Calculated properties

Crystal	Symmetry	Case	Functional	Calculated smallest direct gap [eV]	experimental value
hexagonal K₅NaSe₃	P6̄2m, no. 189	at 6 GPa	HSE06@PBE	1.977	-
monoclinic Al₅InGa₂Sb₂As₆	Pm, no. 6	-	PBE+rVV10L	0.483	-
NaLiTaNbO6	R3	-	revTPSS	3.332	-
orthorhombic ZrO₂	Pbca, no. 61	-	HSE06	5.505	ZrO2 (monoclinic, P21/c): smallest direct gap = 5.3 eV (electron energy loss spectroscopy)